When ZrNi2 in Fd-3m is calculated with MACE-MPA-0 (machine-learned potential), the cell volume per atom is 14.0 Å³/atom. Measurements on it find a volume of 13.84 Å³/atom (diffraction).
We ran SevenNet-0 (machine-learned potential) on NaLaVO4 (sodium lanthanum vanadium oxide) in P4/nmm (remark: not the ground state) and found that its cell volume per atom is 13.4 Å³/atom.
When TiTaMnNi in F-43m (-1% biaxial strain in the (001) plane) is calculated with r2SCAN+SOC, the cell volume per atom is 13.6 Å³/atom.
When ZnO (zinc(II) oxide) is calculated with PET-OMat-S (machine-learned potential), the cell volume per atom is 12.4 Å³/atom. As measured, ZnO (P63mc) has a volume of 11.90 Å³/atom (298 K, diffraction).
We ran SOGGA on beta-lead(IV) oxide (uniaxial strain ∥ [100]: +1.5%) (remark: doubtful: the cells may differ in a second way, such as a distortion that only some of them made, so their differences needn't come from the stated change) and found that its cell volume per atom is 14.1 Å³/atom. Experiment gives unstrained PbO2 (P42/mnm) a volume of 13.87 Å³/atom (diffraction).
We ran r2SCAN on K2Ag2TiSe4 (potassium silver titanium selenide) in C222 and found that its cell volume per atom is 28.0 Å³/atom.
When MgScCuP2 (magnesium scandium copper phosphide) in P3m1 is calculated with PBEsol, the cell volume per atom is 17.1 Å³/atom.
We ran EAM (force field) on purple plague (AuAl2) in Fm-3m and found that its cell volume per atom is 19.9 Å³/atom. In experiments on it, the volume is 18.00 Å³/atom (diffraction).
When PtMn in R-3m is calculated with PBEsol (remark: not the ground state; doubtful), the cell volume per atom is 12.9 Å³/atom. Experimentally, PtMn (P4/mmm) has a volume of 14.66 Å³/atom (diffraction).
When Cs2Sr2PAs in P4mm is calculated with PET-OMat-S (machine-learned potential), the cell volume per atom is 41.1 Å³/atom.
We ran r2SCAN+rVV10 on Sn4S2SeTe in I-4m2 (P = 1.5 GPa) and found that its cell volume per atom is 26.2 Å³/atom.
We ran PET-OMAD-S (machine-learned potential) on CdIn2SiO6 in R3 (under biaxial strain of +0.75% in the (0001) plane) and found that its cell volume per atom is 11.5 Å³/atom.
When A15 Cr3Ge (under biaxial strain of -1% in the (001) plane) is calculated with r2SCAN, the cell volume per atom is 11.6 Å³/atom.
We ran r2SCAN on AlB2As3 in Imm2 and found that its cell volume per atom is 16.5 Å³/atom.
When FeSi2 (iron disilicide) in Fmmm is calculated with r2SCAN, the cell volume per atom is 12.2 Å³/atom. As measured, FeSi2 (P4/mmm) has a volume of 12.88 Å³/atom (diffraction).
When MgAlB4 (magnesium aluminum boride) in P6/mmm is calculated with PBEsol, the cell volume per atom is 8.9 Å³/atom.
We ran WC on Cd8S7O in P3m1 and found that its cell volume per atom is 23.6 Å³/atom.
We ran PBEsol on SnSi2O6 in C2 and found that its cell volume per atom is 14.1 Å³/atom.
We ran r2SCAN+D4 on Rb4AuI3 (rubidium gold iodide) in Cmmm (P = 4 GPa) and found that its cell volume per atom is 39.0 Å³/atom.
When orthorhombic tridymite (silicon dioxide) in C2221 is calculated with PBEsol, the cell volume per atom is 15.3 Å³/atom. Experimentally, it has a volume of 15.08 Å³/atom (diffraction).
We ran PBEsol on half-Heusler MgCuSb and found that its cell volume per atom is 19.5 Å³/atom. Experiment gives it a volume of 19.55 Å³/atom (diffraction).
When intermetallic Ni4NbWAl6 in C2/m is calculated with PBEsol, the cell volume per atom is 13.2 Å³/atom.
When intermetallic Ta3Cr in P4/mmm is calculated with MS1, the cell volume per atom is 16.1 Å³/atom.
We ran AM05 on intermetallic V7Cr in I4/mmm and found that its cell volume per atom is 12.8 Å³/atom.
When ZrMo2N3 in P-6m2 is calculated with r2SCAN+SOC, the cell volume per atom is 10.6 Å³/atom.
When intermetallic SrPtAl2 in R3m is calculated with PET-OMat-S (machine-learned potential), the cell volume per atom is 23.8 Å³/atom.
We ran HSE06 on Ga4Sn2TeS in I-4 and found that its cell volume per atom is 27.6 Å³/atom.
We ran CHGNet 0.3.0 (machine-learned potential) on GeS2 (germanium(IV) sulfide) in P3121 and found that its cell volume per atom is 23.3 Å³/atom. Experimentally, GeS2 (I-42d) has a volume of 22.88 Å³/atom (diffraction).
We ran MACE-MPA-0 (machine-learned potential) on SrZn2GaSi (strontium zinc gallium silicide) in I4mm (uniaxial strain ∥ [100]: +1.6%) and found that its cell volume per atom is 20.3 Å³/atom.
When Lu2Te3 (lutetium(III) telluride) in P21/m is calculated with PET-MAD-S 1.6 (machine-learned potential), the cell volume per atom is 33.4 Å³/atom.
We ran SCAN on Co3Si in Pm-3m and found that its cell volume per atom is 11.0 Å³/atom.
We ran PET-OMat-S+D3(BJ) (machine-learned potential) on Al3PAs2 in Pmm2 and found that its cell volume per atom is 21.9 Å³/atom.